Calculations on ordered Ga0.5Al0.5P [P3m1] ((0001)-plane biaxial strain: -2%) with PBEsol yield a lattice constant a of 3.770 Å, a lattice constant c of 6.393 Å, a density of 3.348 g/cm³, a mean distance to the nearest neighbour of 2.331 Å, a shortest distance from Al to its first shell of neighbours of 2.331 Å and a longest distance from Al to its first shell of neighbours of 2.370 Å.
Calculations on hexagonal cadmium selenide (external pressure of 0.5 GPa) with PBEsol yield a lattice constant a of 4.294 Å, a lattice constant c of 7.010 Å, a density of 5.677 g/cm³, a mean distance to the nearest neighbour of 2.628 Å, a shortest distance from Cd to its first shell of neighbours of 2.628 Å and a longest distance from Cd to its first shell of neighbours of 2.633 Å. In the lab, CdSe (hexagonal, P63mc) at ambient pressure shows a = 4.299, c = 7.01 Å. In the lab, CdSe (wurtzite, P63mc) at ambient pressure shows a density of 5.6738 g/cm³ (298 K, X-ray density).
Calculations on B1 lead selenide with PBEsol yield a lattice constant a of 6.106 Å, a density of 8.351 g/cm³, a mean distance to the nearest neighbour of 3.053 Å and a mean distance from Pb to its 6 nearest neighbours of 3.053 Å. In the lab, PbSe (Fm-3m) shows a = 6.121 Å (rock-salt) and a density of 8.1 g/cm³ (300 K).
With r2SCAN, we obtain for potassium tetrabromoplatinate(II) (K2PtBr4) [P4/mmm] a lattice constant a of 7.407 Å, a lattice constant c of 4.334 Å, a density of 4.141 g/cm³, a mean distance to the nearest neighbour of 2.725 Å, a shortest distance from K to its first shell of neighbours of 3.403 Å and a longest distance from K to its first shell of neighbours of 3.403 Å. In experiments on it, a = 7.35, c = 4.326 Å (cell quoted from ICSD 6063).
With PBEsol, we obtain for fluorite-type barium fluoride a lattice constant a of 6.131 Å, a density of 5.054 g/cm³, a mean distance to the nearest neighbour of 2.655 Å, a shortest distance from Ba to its first shell of neighbours of 2.655 Å and a longest distance from Ba to its first shell of neighbours of 2.655 Å. Measurements on it find a = 6.2 Å (cubic, 300 K) and a density of 4.83 g/cm³ (293 K).
With PBEsol, we obtain for cubic zirconium carbide (external pressure of 8 GPa) a lattice constant a of 4.622 Å, a density of 6.943 g/cm³, a mean distance to the nearest neighbour of 2.311 Å, a shortest distance from C to its first shell of neighbours of 2.311 Å, a longest distance from C to its first shell of neighbours of 2.311 Å and a change in volume of -3.130 %. Experiment gives ZrC (Fm-3m) at ambient pressure a = 4.7 Å (298 K, diffraction). Experiment gives ZrC (fcc, Fm-3m) at ambient pressure a density of 6.7 g/cm³.
Calculations on zinc-blende beryllium selenide with PBEsol yield a lattice constant a of 5.123 Å, a density of 4.345 g/cm³, a mean distance to the nearest neighbour of 2.219 Å, a shortest distance from Se to its first shell of neighbours of 2.219 Å and a longest distance from Se to its first shell of neighbours of 2.219 Å. In the lab, BeSe (F-43m) shows a = 5.139 Å (sphalerite, 298 K) and a density of 4.315 g/cm³ (sphalerite).
Calculations on cubic potassium bismuthide (external pressure of 1.5 GPa) with r2SCAN yield a lattice constant a of 8.347 Å, a density of 3.726 g/cm³, a mean distance to the nearest neighbour of 3.614 Å, a shortest distance from K to its first shell of neighbours of 3.614 Å, a longest distance from K to its first shell of neighbours of 3.614 Å and a change in volume of -8.761 %. When K3Bi (BiF3 type, Fm-3m) at ambient pressure is measured, a = 8.805 Å (high-temperature phase, above 673 K). When K3Bi (hexagonal, P63/mmc) at ambient pressure is measured, the density is 2.98 g/cm³ (calculated (X-ray) density).
Calculations on 211 MAX phase AlTi2C ((0001)-plane biaxial strain: -1.5%) with PBEsol yield a lattice constant a of 2.992 Å, a lattice constant c of 13.73 Å, a density of 4.201 g/cm³, a mean distance to the nearest neighbour of 2.272 Å, a shortest distance from Al to its first shell of neighbours of 2.865 Å and a longest distance from Al to its first shell of neighbours of 2.992 Å. In experiments on unstrained AlTi2C (211 MAX phase, P63/mmc), the density is 4.1 g/cm³. In experiments on unstrained AlTi2C (H phase, Cr2AlC type, P63/mmc), a = 3.06, c = 13.62 Å.
With PBEsol, we obtain for shandite Sn2Ni3S2 (external pressure of 7.5 GPa) a lattice constant a of 5.268 Å, a lattice constant c of 12.86 Å, a density of 7.696 g/cm³, a mean distance to the nearest neighbour of 2.290 Å, a shortest distance from Ni to its first shell of neighbours of 2.154 Å and a longest distance from Ni to its first shell of neighbours of 2.154 Å. Experimentally, Sn2Ni3S2 (rhombohedral, R-3m) at ambient pressure has a density of 6.97 g/cm³ (calculated from X-ray cell). Experimentally, Sn2Ni3S2 (shandite, rhombohedral, R-3m) at ambient pressure has a = 5.468, c = 13.192 Å (293 K, hexagonal setting, powder XRD).
Calculations on fluorite CdF2 [Fm-3m] with r2SCAN yield a lattice constant a of 5.404 Å, a density of 6.332 g/cm³, a mean distance to the nearest neighbour of 2.340 Å, a shortest distance from F to its first shell of neighbours of 2.340 Å and a longest distance from F to its first shell of neighbours of 2.340 Å. When CdF2 (Fm-3m) is measured, a = 5.39 Å (cF12) and the density is 6.382 g/cm³ (293 K).
Calculations on copper (Cu) with PBEsol yield a lattice constant a of 3.563 Å, a density of 9.333 g/cm³, a mean distance to the nearest neighbour of 2.519 Å, a shortest distance from Cu to its first shell of neighbours of 2.519 Å and a longest distance from Cu to its first shell of neighbours of 2.519 Å. In experiments on it, a = 3.61 Å (fcc, 298 K) and the density is 8.95 g/cm³ (native copper).